Compound; Space group; Case; Theory; Remark; Result; measured
Al2MgO4 spinel; -; -; r2SCANh; -; calculated bandgap 6.80 eV; -
trigonal ordered W0.5Mo0.5STe; P3m1; neutral V_S (next to 3 W), 24-atom cell, from the pure elements; MACE-MPA-0+D3(BJ) (machine-learned potential); -; defect formation energy 3.83 eV; -
orthorhombic ordered NaAl0.5Ga0.5F4; Amm2; -; PET-MAD-S 1.6 (machine-learned potential); -; atomic volume 12.4 Å3/atom; -
tetragonal ordered Sr0.5Ba0.5H2; P4/mmm; (101)-oriented surface, 7.1 Å film; GGA-PBEsol; -; calculated smallest direct gap 1.964 eV; -
cubic GaAs; -; (110)-oriented surface, 4.1 Å film; WC; -; valence band maximum below the vacuum level 5.18 eV; ionisation energy 5.5 eV (zinc blende, single crystal, (110) face, cleaved in UHV)
monoclinic Ag5HgSn2; Pm; Pb_Ag (site 5 of 5), 5% Pb; r²SCAN; -; "lattice parameter along the a axis 5.806 Å; cell parameter along the b axis 4.730 Å; unit cell dimension c 5.971 Å; mean distance between the dopant and its 12 nearest neighbours 3.251 Å; per-atom volume change ΔV/V_0 3.989 %"; -
B2 GaCo; Pm-3m; (110) surface, 16.3 Å film; WC; -; DOS near E_F (about ±0.2 eV) 0.612 states/eV per atom; -
rhombohedral YTaC2; R-3m; -; GGA-PBE; -; DOS near E_F (about ±0.4 eV) 0.178 states/eV per atom; -
Ga2Al3P4As; Cm; (010) surface, 3.9 Å film; HSE06@PBE; -; calculated bandgap 2.76 eV; -
tetragonal ordered HfTa0.5Nb0.5C2; P4/mmm; -; PET-MAD-S 1.6 (machine-learned potential); -; lowest optical-branch frequency at the BZ center (negative for an imaginary mode) 93.63 cm-1; -
orthorhombic ordered Sn0.25Si0.75; Fmm2; (010)-oriented surface, 19.2 Å film, hydrogen-capped; GGA-PBEsol; -; excess energy per unit surface area vs. the bulk and free H2 molecules 0.313 J/m2; -
GeSi3C3Sn; Cm; neutral Ge vacancy, 32-atom cell; revTPSS; -; DOS near E_F (about ±0.4 eV) 0.110 states/eV per atom; -
orthorhombic In3P2As; C222; -; GGA-PBE; -; "lattice parameter along the a axis 6.034 Å; cell parameter along the b axis 18.09 Å; unit cell dimension c 6.037 Å"; -
HfIr3; -; (111)-oriented film, about 9 Å thick, with V for the outermost Hf; LDA; -; work function 5.41 eV; -
LaSe; -; (110)-oriented film, about 8 Å thick; r²SCAN; -; work function 2.32 eV; -
tetragonal WMoN; I41md; (110)-oriented surface, 7.5 Å film; GGA-PBE; -; DOS near E_F (about ±0.2 eV) 0.621 states/eV per atom; -
orthorhombic ordered Mg0.5Zn0.5Te; Pmn21; (100)-oriented surface, 4.5 Å film; GGA-PBE; -; valence band maximum below the vacuum level 5.82 eV; -
monoclinic ordered SnPtS3.5Se0.5; Cm; two-dimensional crystal, 1 layer; LAK; doubtful; CBM depth below vacuum 4.68 eV; -
tetragonal ordered Na0.25Li0.75GaS2; P-4; -; GGA-PBEsol; -; electron effective mass 0.33 mₑ; -
monoclinic ordered Al0.75In0.25P0.5As0.25Sb0.25; Pm; -; r²SCAN; doubtful; electron effective mass 0.32 mₑ; -
trigonal Ti3W3Al2C4; P-3m1; Hf_W (3-fold site), 16.7% Hf; GGA-PBEsol; -; DOS near E_F (about ±0.4 eV) 0.388 states/eV per atom; -
trigonal ordered In0.25Al0.75P; P3m1; (11-20)-oriented surface, 9.9 Å film; LDA; -; calculated smallest direct gap 1.661 eV; -
tetragonal SrSi2; I41/amd; -; LDA; -; atomic volume 21.6 Å3/atom; volume 22.63 Å³/atom (diffraction)
β-NaFeO2-type ZnGeN2; -; (010)-oriented surface, 16.2 Å film; HSE06@PBE; -; calculated bandgap 2.84 eV; bulk ZnGeN2 (orthorhombic, Pna21): band gap 3.3 eV